According to DFT (PBEsol), an As atom occupying an O lattice site (As_O) (site 4 of 4) in HfZr2TiO8 (hafnium zirconium titanium oxide) in #3 (4.17% As) (remark: doubtful) has a total spin magnetic moment of the cell of 1 μ_B. According to SCAN, neutral antisite Si on the P sublattice (Si_P) (site 3 of 3) in a sheet of SiP (36-atom cell) (remark: doubtful) has an EA of 4.94 eV. According to DFT (PBEsol), Th3B2C3 in P2/m has an electronic DOS in a window of about ±0.4 eV centered on the Fermi energy of 0.411 states/eV per atom. At the DFT (r2SCAN) level, the (100) facet of FeB-type HfSi (13.7 Å film) shows an avg. NN distance rNN of 2.553 angstrom, a z_max − z_min of the slab's atomic positions of 12.06 angstrom and a minimum interatomic distance of 2.422 angstrom. According to DFT (PBE), the (100) facet of Al4N3F3 in #5 (16.4 Å film) has an EA of 3.15 eV. According to DFT (PBE), ScAlO3 (scandium aluminum oxide) in #167 has an effective mass of electrons of 2.12 m_e. At the PET-MAD-S 1.6 (machine-learned potential) level, CdZrSb2 in P3m1 shows a bulk modulus K of 41 GPa. At the DFT-LDA level, a (0001) film of Ge3N4 (about 8 Å thick, with P for the outermost N) shows an EA of 5.08 eV. According to r²SCAN+rVV10, the (100) facet of rutile-type OsO2 (6.7 Å film) has a work function Φ of 5.47 eV. At the WC level, a neutral vacant Sn site (Va_Sn) in ordered Sn0.25Ge0.75 in #160 (28-atom cell) shows an electronic DOS in a window of about ±0.4 eV centered on the Fermi energy of 0.244 states/eV per atom. According to PBE+D3(BJ), a sheet of ZrSeTe in #156 (1 layer) has an avg. NN distance rNN of 2.754 angstrom, a height difference Δz between the highest and lowest atoms of 3.407 angstrom and a length of lattice vector a of 3.828 angstrom. At the MACE-MPA-0 (machine-learned potential) level, Ga2B4GeP5 in P3m1 (far pair) shows a pair association energy (negative favors association) of 0.223 eV. According to DFT-LDA, a neutral vacant Sc site (Va_Sc) (site 2 of 2) in ordered Sc0.75In0.25N in #47 (32-atom cell) has an average outward displacement of the defect's nearest neighbors of 0.135 angstrom and a displacement d_max of the most displaced host atom of 0.141 angstrom. At the DFT (PBE) level, the (11-20) surface of BeMgO2 in P3m1 (6.1 Å film) shows an avg. NN distance rNN of 1.651 angstrom, a z_max − z_min of the slab's atomic positions of 4.875 angstrom and a minimum interatomic distance of 1.537 angstrom. At the DFT (PBEsol) level, a Sn atom occupying a Si lattice site (Sn_Si) in Zr4Co7Si6 (zirconium cobalt silicide) in #229 (8.33% Sn) shows an electronic DOS in a window of about ±0.4 eV centered on the Fermi energy of 0.407 states/eV per atom. According to DFT (PBE), the (11-20) facet of Ta2Nb2C3 (tantalum niobium carbide) in #160 (6.2 Å film) (remark: doubtful: it includes the strain energy of another functional's geometry) has a surface energy σ of 3.29 J m⁻². At the DFT (PBE) level, an In atom occupying an Al lattice site (In_Al) in ordered Ga0.5Al0.5P in #115 (1 in 8) shows a length of lattice vector a of 3.912 angstrom, a lattice constant c of 5.533 angstrom, an average distance from the impurity site to the 4 nearest atoms of 2.533 angstrom and a ΔV/V (per-atom volumes) of 1.500 %. At the DFT (PBE) level, a neutral Sb vacancy (next to 3 Al and 1 Ga) in Ga2AlPSb2 in P3m1 (24-atom cell) shows an electronic DOS in a window of about ±0.4 eV centered on the Fermi energy of 0.179 states/eV per atom. At the DFT (PBEsol) level, the (11-20) facet of breithauptite (NiSb) (5.9 Å film) shows a surface energy σ of 1.21 J m⁻². At the DFT (PBEsol) level, a Cr atom occupying a Fe lattice site (Cr_Fe) in B2 CoFe (1 in 16) shows a length of lattice vector a of 2.804 angstrom, an average distance from the impurity site to the 8 nearest atoms of 2.439 angstrom and a ΔV/V (per-atom volumes) of 0.263 %. According to HSEsol, a sheet of ZrTiSeO5 has a computed E_gap of 1.75 eV. According to DFT (PBEsol), Ga4Al2P5N in #5 has a bulk modulus K of 96 GPa. According to DFT-LDA, the (001) facet of Mn-Au compound MnAu2 in #139 (17.4 Å film) has a work function Φ of 4.87 eV. At the DFT (PBE) level, a Sb atom occupying a Si lattice site (Sb_Si) in beta-Si3N4 (1 in 18) (remark: doubtful: it includes the strain energy of another functional's geometry) shows a substitutional energy of 7.22 eV. According to r²SCAN+rVV10, a sheet of CdI2-type GeI2 (3 layers) has a computed E_gap of 2.27 eV. When bulk GeI2 (P-3m1) is measured, the band gap is 2.59 eV (optical measurement). According to SevenNet-l3i5 (machine-learned potential), RuNbO4 (ruthenium niobium oxide) in #65 has an atomic volume of 11.5 Å^3/atom. According to DFT (PBEsol), ordered Zr0.5Ti0.5O2 in #12 has a mean interatomic distance between zirconium and its 6 nearest neighbouring atoms of 2.079 angstrom. According to rev-vdW-DF2, a Se atom occupying a S lattice site (Se_S) (next to 3 Mo) in MoZrS4 (molybdenum zirconium sulfide) in #187 (1 in 16) (remark: doubtful: it includes the strain energy of another functional's geometry) has a substitutional energy of 0.34 eV. According to DFT (PBEsol), Cd2HgF6 (cadmium mercury fluoride) in #71 has a bulk modulus K of 106 GPa. According to DFT (PBEsol), Si3C in #115 (under +1.2% of biaxial strain in the (001) plane) has an electronic DOS in a window of about ±0.4 eV centered on the Fermi energy of 0.142 states/eV per atom. At the SevenNet-0 (machine-learned potential) level, the (11-20) facet of ordered In0.5Al0.5Sb in #160 (11.1 Å film) shows a surface energy σ of 0.36 J m⁻². At the MACE-MPA-0 (machine-learned potential) level, CsFe2SiAs in #107 shows a polycrystalline shear modulus in the Voigt-Reuss-Hill approximation of 24.54 GPa, a Hill-averaged Young's modulus of 61.33 GPa, an elastic stiffness constant C11 of 75.53 GPa, an elastic stiffness constant C12 of 23.54 GPa, an elastic stiffness constant C13 of 30.01 GPa and an elastic stiffness constant C33 of 52.62 GPa.